Computed values

We ran HSE06 on HgSnPb₂Te₄ (space group P2/m, No. 10) and found that its mean density of states in a window of roughly ±0.2 eV centred on EF is 0.146 states/eV per atom.
We ran r2SCAN on RuH₃ (space group Pm-3m, No. 221) (on the lattice of FeH3) (remark: doubtful) and found that its arithmetic mean of the Voigt and Reuss shear moduli is 189.1 GPa, its E_Hill is 511.4 GPa, its c12 is 309.3 GPa, its Hill-averaged Poisson ratio is 0.352, its speed of sound (longitudinal, polycrystalline) is 9.187 km/s and its polycrystalline transverse sound velocity is 4.389 km/s.
When AlNiPt₂Co₂ (space group C2/m, No. 12) is calculated with MS-B86bl (remark: doubtful: the cells may be in different spin or electronic states, so their differences needn't come from the stated change), the mean density of states in a window of roughly ±0.2 eV centred on EF is 0.648 states/eV per atom, the spin polarisation near the Fermi level is -35.41 % and the largest local spin magnetic moment μ_spin is 1.711 Bohr magnetons.
When In4GaAs4Bi (space group R3m) is calculated with PET-OMAD-S (machine-learned potential), the bulk elastic modulus is 50 GPa.
We ran r2SCAN+D3(BJ) on C13H10N4O5 (space group C2) and found that its a is 20.42 Å, its unit-cell edge length b is 4.722 Å, its lattice constant c is 6.635 Å, its volumetric mass density is 1.648 g/cm^3, its mean nearest-neighbour (NN) spacing is 1.148 Å and its conventional-cell β is 107.8 deg. Experiment gives C13H10N4O5 (C2) a = 20.95, b = 4.712, c = 6.715 Å (single crystal, single-crystal X-ray diffraction, on the paper's own axes).
We ran PBEsol on W6CoPtNi4 (space group Amm2) and found that its formation energy per atom is -0.01 eV/atom.
When BiPb₄SbBr₂ (space group Imma, No. 74) is calculated with PBEsol, the mean density of states in a window of roughly ±0.4 eV centred on EF is 0.283 states/eV per atom and the total-energy difference E − E(ordered P2/m) is 66.10 meV atom⁻¹.
When ZnNi₃La₂Sb₄ (space group P-4m2, No. 115) is calculated with PBEsol, the formation energy per atom is -0.67 eV/atom.
When In3GaTe4 (space group Pmmm) is calculated with PBEsol+D3(BJ), the mean density of states in a window of roughly ±0.2 eV centred on EF is 0.456 states/eV per atom.
When Ag₃P₁₁ (space group Cm, No. 8) (-4.5% biaxial strain in the (001) plane) is calculated with HSE06, the calculated energy band gap is 1.32 eV.
We ran HSE06 on AuPdHf (space group I4mm, No. 107) and found that its bulk elastic modulus is 172 GPa.
When AlScHgSe₂Te₂ (space group C2, No. 5) is calculated with HSE06, the volumetric mass density is 5.156 g/cm^3, the mean nearest-neighbour (NN) spacing is 2.543 Å, the a is 8.384 Å, the unit-cell edge length b is 12.06 Å, the lattice constant c is 6.044 Å and the conventional-cell β is 133.7 deg.
When PtSnHfTe₆ (space group P3m1, No. 156) is calculated with vdW-DF3-opt2, the mean density of states in a window of roughly ±0.2 eV centred on EF is 0.394 states/eV per atom.
We ran HSE06 on Zr₂N₂Te (space group P-3m1, No. 164) and found that its mean density of states in a window of roughly ±0.2 eV centred on EF is 0.075 states/eV per atom.
When Co5Ga4Al (space group P4/mmm) is calculated with MS-B86bl, the calculated energy band gap is 0.00 eV.
When Ni₂CoMgB (space group P4/mmm, No. 123) is calculated with HSE06, the bulk elastic modulus is 174 GPa.
We ran PBEsol on TiCuB (space group P-3m1) and found that its average volume per atom is 11.4 A^3/atom.
We ran optPBE-vdW on Ga₂Pt₄TiMg (space group Amm2, No. 38) and found that its mean density of states in a window of roughly ±0.2 eV centred on EF is 0.476 states/eV per atom.
When HgMgS₂ (space group P2₁/m, No. 11) is calculated with LDA, the average electron effective mass is 0.20 mₑ.
We ran BEEF-vdW on SrCu2Ga2 (space group P4/nmm) and found that its mean density of states in a window of roughly ±0.2 eV centred on EF is 0.463 states/eV per atom.
We ran HSE06 on RbScSSe (space group R3m) (on the lattice of KScSSe) and found that its bulk elastic modulus is 60 GPa.
We ran PBEsol on PbCo₂Mn (space group Fm-3m, No. 225) (+1.5% uniaxial strain along [001], other dimensions held) and found that its mean density of states in a window of roughly ±0.2 eV centred on EF is 0.427 states/eV per atom, its mean Fermi velocity ⟨vF⟩ is 4.743 10⁵ m/s, its largest local spin magnetic moment μ_spin is 3.212 Bohr magnetons, its total energy per atom referenced to zero strain is 2.051 meV atom⁻¹ and its σ (uniaxial, tension positive) is 3.153 GPa.
When In7AlSb8 (space group Pmm2) (-4.5% uniaxial strain along [001]) is calculated with PBEsol, the average volume per atom is 26.3 A^3/atom.
We ran HSE06+D3 on C16H24Cl2N2O4 (space group P-1) (+1% biaxial strain in the (001) plane) and found that its calculated minimum direct band gap is 2.599 eV, its total energy per atom referenced to zero strain is -0.073 meV atom⁻¹ and its average of the two in-plane principal stresses (tension taken as positive) is 0.178 GPa.